Calculated properties

Within HSE06, SrCaF4 (R-3m) is found to have a computed min. direct gap of 9.24 eV and a computed band-gap energy (incl. SOC) of 9.04 eV.

Within HSE06, KLiAgF6 (C2) is found to have a computed min. direct gap of 2.26 eV.

As measured, MnCr2O4 (Fd-3m) has a band gap of 2.5 eV (single crystal, 10 K, optical conductivity onset from reflectivity). MnCr2O4 (Pnma) was studied in HSE06, where its computed min. direct gap equals 4.45 eV.

Within HSE06, BaRhAsO6 (P312) is found to have a computed min. direct gap of 1.88 eV.

HfTe2 (P63mc) was studied in HSE06, where its computed min. direct gap equals 1.07 eV and its computed band-gap energy (incl. SOC) equals 0.00 eV.

Within HSE06, TlInP2S7 (C2) is found to have a computed min. direct gap of 3.06 eV, a computed band-gap energy (incl. SOC) of 2.85 eV and a computed minimum vertical band gap in the presence of SOC of 3.02 eV.

Within HSE06, C12H15NOS (P-1) is found to have a computed min. direct gap of 3.32 eV and a computed band-gap energy (incl. SOC) of 3.27 eV.

Within HSE06, Tl2V8O21 (C2/m) is found to have a computed min. direct gap of 2.56 eV, a computed band-gap energy (incl. SOC) of 2.20 eV and a computed minimum vertical band gap in the presence of SOC of 2.56 eV.

Sr2Pb3O8 (C2/m) was studied in r2SCAN, where its computed min. direct gap equals 1.85 eV and its computed band-gap energy (incl. SOC) equals 1.68 eV.

Within HSE06, CsTcF5 (Imma) is found to have a computed min. direct gap of 3.55 eV.

Within HSE06, RbSeF5 (Pnma) is found to have a computed min. direct gap of 6.27 eV and a computed band-gap energy (incl. SOC) of 6.26 eV.

Within HSE06, CsRbTl2Br8 (I-4) is found to have a computed min. direct gap of 2.98 eV, a computed band-gap energy (incl. SOC) of 2.86 eV and a computed minimum vertical band gap in the presence of SOC of 2.86 eV.

Na2CdGeSe4 (C2) was studied in r²SCAN+rVV10, where its computed min. direct gap equals 1.99 eV.

Within HSE06, CuCoV2O7 (P1) is found to have a computed min. direct gap of 2.81 eV.

Within HSE06, Cd2SiTe4 (I-42m) is found to have a computed min. direct gap of 2.44 eV, a computed band-gap energy (incl. SOC) of 2.13 eV and a computed minimum vertical band gap in the presence of SOC of 2.14 eV.

Within HSE06, C3H4N2OS (P21/c) is found to have a computed min. direct gap of 4.95 eV and a computed band-gap energy (incl. SOC) of 4.85 eV.

Within HSE06, Ba6RhAs2I3 (C2/m) is found to have a computed min. direct gap of 1.97 eV, a computed band-gap energy (incl. SOC) of 1.94 eV and a computed minimum vertical band gap in the presence of SOC of 1.96 eV.

Within HSE06, La3CBr5 (C2/c) is found to have a computed min. direct gap of 3.12 eV and a computed band-gap energy (incl. SOC) of 2.99 eV.

Within r2SCAN, SrPuO2Cl (P21/m) is found to have a computed min. direct gap of 0.63 eV and a computed band-gap energy (incl. SOC) of 0.43 eV.

Ba3P6O6N8 (P-3) was studied in HSE06, where its computed min. direct gap equals 6.13 eV and its computed band-gap energy (incl. SOC) equals 6.02 eV.

Within r²SCAN+rVV10, Tl2Nb3Br9 (C2/m) is found to have a computed min. direct gap of 1.11 eV and a computed band-gap energy (incl. SOC) of 1.07 eV.

NaZnCo2F8 (Cmmm) was studied in HSE06, where its computed min. direct gap equals 0.57 eV.

CmTaO4 (C2/c) was studied in r2SCAN, where its computed min. direct gap equals 3.95 eV.

BaAu2As4 (Fddd) was studied in r²SCAN+rVV10, where its computed min. direct gap equals 0.61 eV and its computed band-gap energy (incl. SOC) equals 0.43 eV.

Within HSE06, Dy2Mo3O10(SeO3)2·H2O (P21/m) (remark: 4f levels left out) is found to have a computed min. direct gap of 2.69 eV.

Within HSE06, CsSm2Ag3Te5 (Cmcm) (remark: 4f levels left out) is found to have a computed min. direct gap of 1.72 eV, a computed band-gap energy (incl. SOC) of 1.37 eV and a computed minimum vertical band gap in the presence of SOC of 1.53 eV.

Within HSE06, FeTaO4 (Cmm2) is found to have a computed min. direct gap of 3.43 eV and a computed band-gap energy (incl. SOC) of 3.38 eV.

Within HSE06, fluckite (CaMn(HAsO4)2·2H2O) is found to have a computed min. direct gap of 4.15 eV.

Within HSE06, Sn2B2O5 (P1) is found to have a computed min. direct gap of 3.18 eV, a computed band-gap energy (incl. SOC) of 3.17 eV and a computed minimum vertical band gap in the presence of SOC of 3.18 eV.

Within HSE06, K4Nb8SiO18(PO4)4 (P-4m2) is found to have a computed min. direct gap of 3.49 eV and a computed band-gap energy (incl. SOC) of 3.49 eV.

Within r2SCAN, K2GeS6O21 (P-3) is found to have a computed min. direct gap of 5.04 eV.

Within HSE06, Rb2HfSe3 (Cmcm) is found to have a computed min. direct gap of 2.29 eV, a computed band-gap energy (incl. SOC) of 2.26 eV and a computed minimum vertical band gap in the presence of SOC of 2.26 eV.